Within DFT-PBEsol, rhombohedral perovskite potassium niobate (P = 6 GPa) is found to have a ΔV/V of -3.712 %.
Experiment gives MgO (Fm-3m) a band gap of 7.83 eV. Within DFT-r2SCAN, MgO (space group Fm-3m) is found to have a computed band gap of 5.5 eV.
Within DFT-PBEsol, Si7Sn (space group P3m1, #156) is found to have a θD^el of 462.4 K.
In experiments on NiZr2 (I4/mcm), the volume is 18.47 Å³/atom (diffraction). Within EAM (force field), NiZr2 (space group I4/mcm, #140) is found to have a mean atomic volume of 18 Å³/atom.
layered lithium cobalt oxide was studied in DFT-r2SCAN, where its hole effective mass (harmonic mean over directions) equals 3.880 m_e.
Experiment gives Pt (Fm-3m) a plasma energy of 5.15 eV (Drude fit by eye to infrared optical constants). Pt (space group Fm-3m) was studied in LDA (VWN), where its average DOS within approximately ±0.2 eV of the Fermi level equals 1.785 states/eV per atom, its average electron speed at the Fermi level equals 4.321 10⁵ m/s, its polarization-averaged intraband plasma energy equals 8.908 eV and its ρ0λ averaged over transport directions equals 3.446 10⁻¹⁶ Ω m².
AsBaMg2Sb (space group C2/m, #12) was studied in PET-OMAD-S (machine-learned potential), where its VRH shear modulus G equals 27.48 GPa, its Young's modulus (Voigt–Reuss–Hill average) equals 67.44 GPa, its max. Γ phonon freq. (computed cell) equals 273.2 1/cm, its ΔE_mix vs. P-3m1 BaMg2Sb2 and P-3m1 BaMg2As2 equals 12.03 meV atom⁻¹, its polycrystalline Poisson's ratio ν (Hill average) equals 0.227 and its longitudinal wave velocity of the polycrystalline aggregate equals 4.211 km/s.
γ-magnesium orthogermanate (biaxial ε∥ = +0.75%, (001) plane) was studied in AM05 (remark: doubtful), where its hole effective mass (harmonic mean over directions) equals 0.897 m_e.
Within SCAN, LuTl3 (space group Pm-3m, #221) is found to have a computed band gap of 0.0 eV.
As measured, ZnO (wurtzite, P63mc) has a hole mass of 0.59 m_e (single value). Within GLLB-SC, zinc oxide (ZnO) (space group F-43m, #216) is found to have a hole effective mass (harmonic mean over directions) of 0.399 m_e.
Within DFT (LDA), 2H-tin disulfide (biaxial ε∥ = +1%, (0001) plane) is found to have an average electron effective mass of 0.36 m_e.
Within DFT-PBEsol, HfSiC2 (space group R3m) (+2% uniaxial strain along [0001]) is found to have a computed lowest direct bandgap of 1.156 eV.
Within MEAM (force field), omega-titanium (P = 8 GPa) (remark: without LO-TO splitting) is found to have a highest phonon wavenumber at q = 0 (without LO–TO splitting) of 278 1/cm.
Ga2Li3 (space group R-3m, #166) was studied in PET-OMAD-S (machine-learned potential) (remark: without LO-TO splitting), where its highest phonon wavenumber at q = 0 (without LO–TO splitting) equals 393 1/cm.
Experimentally, RuO2 (P42/mnm) has a bulk modulus of 270 GPa (single crystal, high-pressure single-crystal X-ray diffraction). rutile-type ruthenium dioxide was studied in PET-OMAD-S (machine-learned potential), where its compression modulus equals 264 GPa.
Within DFT-PBE, perovskite potassium tantalate (biaxial ε∥ = +2%, (001) plane) is found to have an energy difference ΔE with respect to the unstrained lattice of 13.93 meV atom⁻¹ and a ⟨σ∥⟩ (tension positive) of 8.336 GPa.
Within DFT-PBEsol, N2NaTa (space group R-3m, #166) (biaxial ε∥ = -2.4%, (11-20) plane) is found to have a hole effective mass (harmonic mean over directions) of 0.345 m_e, a VRH shear modulus G of 116.9 GPa, a Young's modulus (Voigt–Reuss–Hill average) of 285.4 GPa, an energy difference ΔE with respect to the unstrained lattice of 15.49 meV atom⁻¹ and a ⟨σ∥⟩ (tension positive) of -8.976 GPa.
AlBP2 (space group P-4m2, #115) was studied in DFT-PBEsol, where its computed lowest direct bandgap equals 0.596 eV.
AlN3Sc2 (space group P-3m1, #164) was studied in DFT-PBEsol (remark: doubtful), where its lattice thermal conductivity κL along c at 300 K equals 22.41 W/(m·K).
Within DFT-PBEsol, C2NbTi (space group P4/mmm, #123) is found to have a longitudinal wave velocity of the polycrystalline aggregate of 9.405 km/s, a transverse wave speed cT in a polycrystalline solid of 5.684 km/s and a θD^el of 854.4 K.
CNb2Zr (space group P6_3/mmc, #194) was studied in DFT-PBEsol, where its computed band gap equals 0.0 eV.
Within DFT-PBE, TiRuAgAl (space group I-4m2) is found to have an average DOS within approximately ±0.2 eV of the Fermi level of 0.694 states/eV per atom and an average electron speed at the Fermi level of 3.325 10⁵ m/s.
Pt2Ti (space group Cmmm, #65) (same cell size and shape as TiAl2) was studied in DFT-PBEsol, where its average DOS within approximately ±0.2 eV of the Fermi level equals 0.887 states/eV per atom, its spin polarisation of the electronic states near the Fermi level equals 22.51 % and its largest single-site spin moment (m_max) equals 0.319 μ_B.
Experiment gives unstrained HgO2Sr (P3221) a volume of 20.14 Å³/atom (diffraction). HgO2Sr (space group R-3m, #166) (biaxial ε∥ = +0.75%, (0001) plane) was studied in DFT-r2SCAN, where its mean atomic volume equals 21 Å³/atom.